Calculated properties

Formula; Symmetry; experimental value; Method; Result
RuNiBa2O6; Fm-3m, No. 225; -; r2SCAN+U; "volume magnetization μ0M 0.36 T; spin polarization at EF 100 %"
lanthanum nickel manganite; Fm-3m, No. 225; La2NiMnO6 (cation-ordered double perovskite, P21/c): saturation moment per atom 0.45 μB (powder, 5 K, magnetometry); r2SCAN+U; volume magnetization μ0M 0.51 T
FeMo2Ti8; C2/m, No. 12; -; r²SCAN; "volume magnetization μ0M 0.22 T; spin polarization at EF -6 %"
BaRh4B; P6/mmm; -; r²SCAN; "volume magnetization μ0M 0.11 T; spin polarization at EF -1 %"